First-principles data

Zr4P3O in Cmmm, under +3.6% shear between [001] and [010]
functional: LAK
calculated band gap: 0.00 eV

AgAlS2 in P3m1, under +4.5% shear between [1-100] and [0001]
functional: DD-RSH-CAM
calculated band gap: 2.96 eV
experiment: unstrained AgAlS2 (I-42d): band gap = 3.19 eV (single crystal, 300 K, thermoreflectance)

C4Cl4S3 in P-1, under biaxial strain of -1.5% in the (001) plane
functional: r2SCAN+rVV10
calculated band gap: 1.92 eV

tetragonal BiOBr in P4/nmm, -1.5% biaxial strain in the (001) plane
functional: HSE06+D3
calculated band gap: 3.34 eV
experiment: unstrained BiOBr (P4/nmm): band gap = 2.87 eV

InGeP in P63mc, -4.5% biaxial strain in the (11-20) plane, other dimensions held
functional: HSE06 hybrid DFT
calculated band gap: 0.00 eV

LiCoC4O4 in P-43m
functional: HSE06 hybrid DFT
calculated band gap: 5.42 eV

Mo4TaN4 in I4/m
functional: optB88-vdW
calculated band gap: 0.00 eV

MgLaPt2Al2 in P-3m1
functional: DFT-LDA
calculated band gap: 0.00 eV

Sr2Al2Te5 in P-3m1
functional: HSE12s
calculated band gap: 0.87 eV

Cr6IrRh in Pm-3, under biaxial strain of +2% in the (001) plane
functional: DFT (PBEsol)
calculated band gap: 0.00 eV

La3CeCu2O8 in Amm2
functional: HSE06 hybrid DFT
calculated band gap: 0.00 eV

AgCa2AlTe4 in I-42m
functional: DSH
calculated band gap: 3.01 eV

Sc2Al in P6_3/mmc, under biaxial strain of +1% in the (10-10) plane
functional: WC
calculated band gap: 0.00 eV

HgF in I4/mmm
functional: evGW@r2SCAN
calculated band gap: 3.97 eV

Cs2Hg2Br2I3Cl in Pm, +1.6% uniaxial strain along [001]
functional: DFT (PBEsol)
calculated band gap: 2.00 eV

tetragonal perovskite SrSnO3, P = 6 GPa
functional: r2SCAN0
calculated band gap: 5.21 eV
experiment: SrSnO3 (Pnma): optical gap = 3.88 eV (298 K, direct allowed, undoped sample, UV-visible absorption)